Calculated properties

Formula; Symmetry; Case; Functional; Remark; Result; lab value
SiSe₂; #72; -; HSE06@PBE; -; "theoretical widest gap near the Fermi level 2.384 eV; theoretical gap between filled and empty levels 2.384 eV"; SiSe2 (phase not stated): band gap 2.4 eV
InAl3P4; P3m1; neutral In vacancy, 32-atom cell, from the pure elements; DFT (LDA); doubtful: it includes the strain energy of another functional's geometry; formation energy 4.11 eV; -
NaLiO; Pnma; -; DFT-PBEsol; -; "density 2.563 g/cm³; mean distance to the nearest neighbour 2.119 Å; lattice constant a 5.726 Å; lattice constant b 3.348 Å; lattice constant c 6.211 Å; mean distance from Na to its 18 nearest neighbours 2.710 Å"; -
ordered SnS₁.₅Se₀.₅; #46; As at the Se position, on 1 of 4 sublattice sites; PET-OMat-S (machine-learned potential); -; substitution energy 1.42 eV; -
ordered Ge₀.₅Si₀.₅O₂; #5; P at the O position (site 2 of 5), on 1 of 24 sublattice sites; DFT-PBE; -; "net spin moment of the cell 1.001 μB; largest spin moment on one atom 0.384 μB"; -
ordered ZnSe₀.₅Te₀.₅(112̄0) slab; #156; 8.3 Å thick; DFT-PBE; -; ionization energy 5.49 eV; -
demicheleite-(Br) (BiSBr); -; Cd at the Bi position, on 1 of 8 sublattice sites; PBE+D3(BJ); -; "lattice constant a 8.266 Å; lattice constant b 4.055 Å; lattice constant c 9.545 Å; mean distance from the doped site to its 5 nearest neighbours 2.759 Å; change in volume per atom -0.687 %"; -
YAuS₂; #156; -; DFT-PBE; -; theoretical band gap 0.00 eV; -
GaIn₂As₃(100) slab; #119; 8.4 Å thick; DFT-PBE; -; ionization energy 4.84 eV; -
TiFeH2; Cmmm; -; DFT-PBEsol; doubtful; "lattice constant a 6.039 Å; lattice constant b 6.917 Å; lattice constant c 2.756 Å"; -
Ga₃PAsSb; #156; -; PW91; -; density of states within about 0.4 eV of the Fermi level 0.044 states/eV per atom; -
ordered SnS₁.₂₅Se₀.₇₅; #6; -; DFT (LDA); -; theoretical smallest direct gap 0.692 eV; SnS1.25Se0.75 (alloy, P-3m1): optical gap 1.71 eV (300 K, piezoreflectance)
Nb₃Zr₂SiCN₃; #8; neutral vacancy on the Nb sublattice (5-fold site), 30-atom cell, μi = μi(pure element); PET-OMat-S (machine-learned potential); -; formation energy 1.33 eV; -
PtCoGeSi(010) slab; #26; 18.1 Å thick; DFT (LDA); -; work function 4.97 eV; -
ordered W₀.₅Mo₀.₅N; #194; neutral vacancy on the N sublattice, 32-atom cell, μi = μi(pure element); DFT-PBEsol; -; formation energy 1.37 eV; -
GaB₂As₃; #36; -; DFT-PBEsol; -; formation energy -0.03 eV per atom; -
rutile SnO₂(110) slab; #136; 10.1 Å thick; DFT (LDA); -; electron affinity 6.92 eV; SnO2 (rutile, P42/mnm): electron affinity 4.5 eV (approximate, from conduction band minimum versus vacuum)
Ag; Fm-3m; -; SCAN; -; density of states within about 0.4 eV of the Fermi level 0.269 states/eV per atom; -
InYP₂(112̄0) slab; #166; 4.0 Å thick; DFT-PBE; -; "mean distance to the nearest neighbour 2.584 Å; distance between the film's outermost nuclei 2.334 Å; shortest distance between two atoms 2.551 Å"; -
TlAs; -; (110) film, about 9 Å thick, with Bi for the outermost As; DFT-PBE; -; density of states within about 0.2 eV of the Fermi level 0.169 states/eV per atom; -
layered NbLiO₂(112̄0) slab; -; 7.2 Å thick; DFT-r2SCAN; -; electron affinity 2.50 eV; -
ordered MgCl₁.₅Br₀.₅(112̄0) slab; #187; 4.3 Å thick; DFT (LDA); doubtful: it includes the strain energy of another functional's geometry; surface energy 0.21 J/m²; -
ordered Cd₀.₅Hg₀.₅Br₂; #115; Li at the Cd position, +2% biaxial strain in the (001) plane, 1/4 doping; PBE+D3(BJ); -; substitution energy 0.23 eV; -
ordered CdSn₀.₅Ge₀.₅O₃; #146; Bi at the Ge position, on 1 of 4 sublattice sites; DFT-PBE; doubtful; "net spin moment of the cell 0.481 μB; largest spin moment on one atom 0.049 μB"; -